ordered LiTa₀.₅Nb₀.₅O₃ (R3) was studied in DFT-r2SCAN, where its computed energy gap equals 3.93 eV. The (0001) surface of β-germanium nitride (P6₃/m) (4.7 Å thick film) was studied in PBE+D3, where its computed energy gap equals 0.31 eV. Within HSE06@PBE, CdGeI₄ (Pm) (remark: doubtful: the step to a band edge, which was taken from another method's bands, may not hold here) is found to have a computed energy gap of 2.57 eV. A sheet of SnGeSe2 (P21/m) (2 layers) was studied in HSE06@PBE, where its computed energy gap equals 1.13 eV. Within DFT-PBE, YNiRh4 (Cmmm) is found to have a computed energy gap of 0.00 eV. Within DFT-PBEsol, the (100) surface of ordered Ga₀.₆Al₀.₄P₀.₂Sb₀.₈ (Imm2) (6.4 Å thick film) is found to have a computed energy gap of 0.00 eV. Within DFT-PBEsol, the (101̄0) surface of 1T-nickel ditelluride (6.7 Å thick film) is found to have a computed energy gap of 0.00 eV. Measurements on bulk NiTe2 (P-3m1) find a band gap of 0 eV (a metal, no gap). The (112̄0) surface of cesium hexafluorostannate (P3̄m1) (9.4 Å thick film) was studied in HSE06@PBE, where its computed energy gap equals 7.55 eV. Within HSE06@PBE, InGaAlP₃ (Imm2) is found to have a computed energy gap of 2.12 eV. The (001) surface of MnP-type PtGe (Pnma) (15.2 Å film) was studied in DFT-PBEsol, where its computed energy gap equals 0.00 eV. In the lab, bulk PtGe (Pnma) shows a band gap of 0 eV (a metal, no gap). Within DFT-PBEsol, the (100) surface of Sr₂FeO₃Cl (P4/nmm) (7.7 Å thick film) (remark: not the ground state) is found to have a computed energy gap of 0.00 eV. Within HSE06@PBE, a 2D form of In₂GaSe₂S (Cm) (1L) is found to have a computed energy gap of 2.32 eV.